Calculated properties

Ba2SrI6 (P-62m)
functional: r2SCAN+rVV10
mean atomic volume: 40 Å³ per atom

KDySe2 (R-3m)
functional: r2SCAN+rVV10
mean atomic volume: 28 Å³ per atom

Ta36SnBa5O96 (C2)
functional: DFT-r2SCAN
mean atomic volume: 13 Å³ per atom

Hf4TiC5 (I4/m)
functional: DFT-r2SCAN
mean atomic volume: 12 Å³ per atom

CoPd15Se32 (P-1)
functional: DFT-r2SCAN
mean atomic volume: 21 Å³ per atom

V24Bi7YO72 (C2)
functional: DFT-r2SCAN
mean atomic volume: 15 Å³ per atom

Y4BSe3 (R-3m)
functional: DFT-r2SCAN
mean atomic volume: 23 Å³ per atom

Tb5Zn4In (P4/mmm)
functional: DFT-r2SCAN
mean atomic volume: 23 Å³ per atom

WTaKO6 (Ima2)
functional: DFT-r2SCAN
mean atomic volume: 16 Å³ per atom

pyrite-type tin dioxide (Pa-3)
functional: DFT-HSE06
mean atomic volume: 11 Å³ per atom
expt.: SnO2 (P42/mnm): volume 11.92 Å³/atom (diffraction)

α-WNbLiO6
functional: DFT-HSE06
mean atomic volume: 11 Å³ per atom
expt.: volume 11.29 Å³/atom (diffraction)

CuAl2-type NiTa2
functional: DFT-r2SCAN
mean atomic volume: 15 Å³ per atom
expt.: volume 15.55 Å³/atom (diffraction)

AlZnAu2 (P4mm)
functional: DFT-r2SCAN
mean atomic volume: 16 Å³ per atom

AlKTe2 (C2/c)
functional: HSE06+D3
mean atomic volume: 33 Å³ per atom

NaBa4B3N6 (Im-3m)
functional: DFT-r2SCAN
mean atomic volume: 18 Å³ per atom
expt.: volume 17.72 Å³/atom (diffraction)

Ir2AsO6 (C2/m)
functional: r2SCAN+rVV10
mean atomic volume: 10 Å³ per atom